Computed values

According to DFT (LDA), In2Al10AsP7Sb4 [Cm] (remark: doubtful: the gap is so narrow that the bands may be crossed or inverted) has a calculated band gap of 0.09 eV.
At the PET-MAD-S 1.6 (machine-learned potential) level, Mg2In4AlZnSn4 [No. 23] (-1.5% equibiaxial strain in (010)) shows a V/N of 24.4 A^3/atom.
At the DFT-PBEsol level, ordered Hf0.5Ti1.5Sn [No. 164] (ordered P-3m1 structure with 43% unlike-atom pairs) shows a V/N of 18.6 A^3/atom.
According to DFT-PBEsol, Cr3Ge [No. 225] (-1% equibiaxial strain in (111)) has a net spin moment of 0.41 μB/atom.
According to MACE-MPA-0 (machine-learned potential), Ag5Zn2 [No. 139] has a bulk modulus B of 77 GPa.
According to DFT-r2SCAN, Rb2VBr5 [I4mm] (-0.8% uniaxial strain along [001]) has a net spin moment of 0.25 μB/atom.
According to DFT-PBEsol, CrTi2NbN4 [Cm] (spins 120° spiral) has a net spin moment of 0.00 μB/atom.
At the rigid-ion Morse (force field) level, Ca2MgO3 [No. 164] shows a bulk modulus B of 130 GPa.
According to PET-OMat-S (machine-learned potential), CsInTe [Cmcm] (remark: without LO-TO splitting) has a top zone-centre optical mode of 142 cm-1.
At the PET-OMAD-S (machine-learned potential) level, Tl3AsTe3 [R3m] shows a V/N of 31.9 A^3/atom.
At the revTPSS level, Ir2Ni3 [No. 139] shows a calculated band gap of 0.00 eV.
At the DFT-PBEsol level, Fe5Ir [No. 123] shows a density of states within about 0.2 eV of the Fermi energy of 1.073 states/eV per atom, a degree of spin polarisation around E_F of 11.59 %, a highest spin moment of any atom of 2.264 Bohr magnetons and an element-resolved orbital moment for the most magnetic element of 0.047 Bohr magnetons.
According to WC, La2YIn3S6 [C2/m] (+2.25% biaxial strain in the (010) plane, other dimensions held) has a reciprocal of the direction-averaged inverse hole effective mass of 0.370 m₀.
Experimentally, Mg0.5Zn0.5O (alloy) has a band gap of 4.5 eV (film, metastable solid solution). According to HSE06@PBE, ordered Mg0.5Zn0.5O [No. 59] has a calculated band gap of 4.25 eV.
According to DFT-HSE06, Zr6AlGa2N3 [No. 12] has a calculated band gap of 0.00 eV.
According to DFT-HSE06, Na3AsS4 [No. 31] (same cell size and shape as Ag3AsS4) has a calculated band gap of 3.08 eV.
According to rVV10, COSe [No. 160] has a lowest zone-center optical phonon frequency (negative if imaginary) of 89.80 cm-1.
At the DFT (LDA) level, FePd6Mn [No. 123] shows a net spin moment of 1.07 μB/atom.
At the HSE06+D3 level, C8H18As2O4 [No. 12] (under an applied pressure of 4 GPa) shows a maximum first-shell As–neighbour separation r_max of 1.501 Å and a change in cell volume of -19.40 %.
According to DFT-PBEsol, ordered Ba0.8Ca0.2O [No. 87] has a V/N of 19.2 A^3/atom.
At the SevenNet-l3i5 (machine-learned potential) level, MgLa2SiSe6 [R-3] shows a V/N of 25.7 A^3/atom.
According to DFT-PBEsol, CrNi4Au3 [No. 139] has a formation energy from the elements of 0.09 eV per atom.
According to MACE-MPA-0 (machine-learned potential), ordered Sr0.5Ca0.5NbO3 [No. 121] has a formation energy from the elements of -2.89 eV per atom.
When K2SrTa2O7 (I4/mmm) is measured, the volume is 14.42 Å³/atom (diffraction). At the DFT-PBEsol level, Ruddlesden–Popper K2SrTa2O7 shows a V/N of 14.3 A^3/atom.
According to DFT-r2SCAN, Ag2BiAsSe4 [Imma] (at 3 GPa) has a V/N of 22.3 A^3/atom.
At the DFT-r2SCAN level, CuCoS2 [No. 194] shows a calculated minimum direct band gap of 1.020 eV.
According to DFT-r2SCAN, ordered Sn0.6Si0.4 [No. 166] (-2% equibiaxial strain in (0001)) has a density of states within about 0.2 eV of the Fermi energy of 0.067 states/eV per atom, an E(ε) − E(0) of 9.781 meV/atom and an avg. in-plane stress (+ = tension) of -2.736 GPa.
At the rSCAN level, CN [No. 58] shows a reciprocal of the direction-averaged inverse hole effective mass of 0.592 m₀.
According to PET-OMat-S (machine-learned potential), TaPd4Au3 [No. 139] has a Voigt–Reuss–Hill shear modulus of 51.66 GPa, a modulus of elasticity (Hill average) of 139.8 GPa, a highest phonon frequency at q = 0 for the cell used in the calculation of 199.6 cm-1, a ν_H of 0.353, an isotropic aggregate V_P of 3.885 km/s and a S-wave velocity of the polycrystalline material of 1.850 km/s.
According to DFT-PBEsol, CsCl-type PtAl has a V/N of 14.3 A^3/atom.
According to TASK, Sb2SO6 [No. 68] has a calculated band gap of 2.72 eV.
At the SevenNet-l3i5 (machine-learned potential) level, Ga7P5Sb2 [No. 160] (+1.5% equibiaxial strain in (10-10)) shows an E(ε) − E(0) of 3.669 meV/atom and an avg. in-plane stress (+ = tension) of 1.678 GPa.